Calculated properties

[HSE06+D3(BJ)] NbWS4 in P2/m: density of states within about 0.4 eV of the Fermi energy = 0.352 states/eV per atom, highest phonon frequency at q = 0 for the cell used in the calculation = 443.8 1/cm
[AFQMC] ordered Sn0.25Ge0.75C in No. 38: cohesive energy (E_coh) = 5.156 eV per atom
[r2SCAN] ordered In0.2Al0.8P in No. 160, +0.5% biaxial strain in the (0001) plane: E_strained − E_unstrained = 0.621 meV per atom, half-trace of the in-plane stress tensor (compression negative) = 0.931 GPa
[LDA] RhLi3O4 in No. 65 (remark: not the ground state): V/N = 8.3 Å³ per atom
[Stillinger-Weber (force field)] Zn5CdSe3Te3 in No. 156: elastic stiffness coefficient c44 = 24.12 GPa, Voigt-Reuss-Hill Poisson ratio ν_VRH = 0.318, polycrystalline P-wave velocity = 4.335 km s⁻¹, vt (polycrystal) = 2.240 km s⁻¹, ΘD (elastic) = 251.1 K
[Stillinger-Weber (force field)] Cd3ZnSTe3 in R3m, +3% biaxial strain in the (11-20) plane, other dimensions held (remark: without LO-TO splitting): ω_max(Γ) = 327 1/cm
[PBEsol] ordered Mo0.4W0.6C in No. 38 (remark: without LO-TO splitting): ω_max(Γ) = 686 1/cm
[SCAN+rVV10] WSrBa2O6 in No. 225, on the lattice of Ba2SrSeO6: calculated bandgap energy = 3.38 eV
[r2SCAN] AgYSrSe3 in No. 63: lowest zone-center optical phonon frequency (negative if imaginary) = 40.81 1/cm
[MACE-MPA-0 (machine-learned potential)] NiPdSi2 in No. 8: V/N = 13.0 Å³ per atom
[r²SCAN+rVV10] Cd2Ge2AsP3 in C2, +2% uniaxial strain along [100], other dimensions held: calculated bandgap energy = 0.86 eV
[r2SCAN] TaZrSi2 in No. 26: resistivity ρ at 300 K = 30.6 μΩ-cm
[GAM] InBaO6I in No. 149: formation energy from the elements = -1.24 eV per atom
[PBEsol] chalcopyrite GaAgS2 in No. 122, -1.2% uniaxial strain along [110]: calculated smallest direct gap = 0.932 eV; vs lab value: unstrained GaAgS2 (I-42d): band gap 2.73 eV
[PBEsol] Cu4NiIr in No. 123: formation energy from the elements = 0.10 eV per atom
[HSE06] LuSr2PO6 in No. 225, started as Fm-3m: V/N = 11.7 Å³ per atom
[r2SCAN] NaCl-type CdS, -0.5% biaxial strain in the (110) plane: calculated bandgap energy = 0.72 eV; vs lab value: unstrained CdS (wurtzite, zincblende): band gap 2.42 eV (300 K, direct)
[optPBE-vdW] LiTiRuBi in F-43m: elastic stiffness coefficient c44 = 44.88 GPa, Voigt-Reuss-Hill Poisson ratio ν_VRH = 0.356, polycrystalline P-wave velocity = 4.302 km s⁻¹, vt (polycrystal) = 2.034 km s⁻¹, ΘD (elastic) = 267.1 K
[LDA] ZnHg2MgTe4 in No. 115: lowest zone-center optical phonon frequency (negative if imaginary) = 24.10 1/cm
[r2SCAN] Zn4MgSTe4 in No. 82: static εr = 9.8
[r2SCAN] AuV in No. 129, at 8 GPa: ΔV/V0 = -4.009 %
[PBEsol] BeCa7 in No. 187 (remark: doubtful: the cell and its end members may not have kept one structure): enthalpy of mixing ΔH_mix with respect to pure P63/mmc beryllium and P63/mmc calcium = 250.4 meV per atom
[r2SCAN] TlSrO6I in No. 149 (remark: doubtful): harmonic mean of the directional hole effective masses = 5.727 m_e
[r2SCAN] TiK2TeO6 in No. 225, on the lattice of K2HfTeO6: mean electronic dielectric constant ε∞ = 5.302, mean long-wavelength refractive index = 2.303, birefringence n∥ − n⊥ relative to the optic axis = 0.000
[r2SCAN] In3Zr2HfMg6 in No. 12: average distance from Hf to its 12 nearest neighbors = 3.108 Å, average distance from Zr to its 12 nearest neighbors = 3.113 Å
[rVV10] CoC2N2SeS in No. 8 (remark: doubtful): V/N = 16.1 Å³ per atom
[HISS] L10 AlMn, +1% uniaxial strain along [100], other dimensions held: density of states within about 0.2 eV of the Fermi energy = 0.309 states/eV per atom, spin polarization near EF = -5.82 %, maximum site-projected spin moment = 4.354 μ_B; vs lab value: unstrained AlMn (τ, P4/mmm): ordered moment 1.94 μB (for Mn)
[PBEsol] W4La2SiGe3C2 in No. 107, +1.6% uniaxial strain along [110], other dimensions held (remark: without LO-TO splitting): ω_max(Γ) = 742 1/cm
[HSE06] ZnPdLa2As2O2 in No. 115, +2.4% biaxial strain in the (110) plane, other dimensions held: calculated bandgap energy = 0.00 eV
[PBEsol on HSE06 bands + spin-orbit coupling] ordered Mg0.5Zn0.5O in No. 59, -0.75% biaxial strain in the (100) plane: spherically averaged electron mobility μn (300 K) = 241.5 cm² V⁻¹ s⁻¹, electron mobility at 300 K averaged over directions in the strained plane = 254.7 cm² V⁻¹ s⁻¹, out-of-plane component of the electron mobility μn under in-plane strain (300 K) = 215.1 cm² V⁻¹ s⁻¹
[PBEsol] AgCuY in No. 12 (remark: without LO-TO splitting): ω_max(Γ) = 220 1/cm
[PET-OMat-S (machine-learned potential)] ordered LaP0.75Sb0.25 in No. 65 (remark: without LO-TO splitting): ω_max(Γ) = 245 1/cm